Calculated properties

| compound | space group | system | functional | formation enthalpy [eV per atom] | measured |
|---|---|---|---|---|---|
| BaAl2O(BO3)2 | R32 | - | r2SCAN+rVV10 | -3.08 | - |
| CaNiSi3 | Cmmm | - | r2SCAN | -0.49 | - |
| tetragonal MnFeCo2 | P4/mmm | - | r2SCAN | -0.20 | - |
| LaGa2 | P6/mmm | no spin | r2SCAN | -0.82 | LaGa2 (P6/mmm): formation enthalpy = -207.6 kJ/mol, or -0.7172 eV/atom (298 K, direct synthesis calorimetry) |
| monoclinic Ba7YW8O32 | C2 | - | B3LYP | -2.89 | - |
| tetragonal Ca4AuCd3 | P4/mmm | - | r2SCAN | -0.48 | - |
| hexagonal LaAl3Ge3 | P63/mmc | - | r2SCAN | -0.35 | - |
| Ni5Zn2Sb | I4/mmm | - | r2SCAN | -0.16 | - |
| tetragonal In31MoO32 | I4mm | - | r2SCAN | -1.52 | - |
| tetragonal AgGaSe2 | P-4m2 | - | HSE06+D3 | -0.50 | AgGaSe2 (I-42d): formation enthalpy = -239.4 kJ/mol, or -0.6203 eV/atom (298 K, EMF) |
| rhombohedral Hf2Zr2N3 | R-3m | - | r2SCAN | -1.71 | - |
| Al2SeO6 | P42/mnm | - | r2SCAN | -2.09 | - |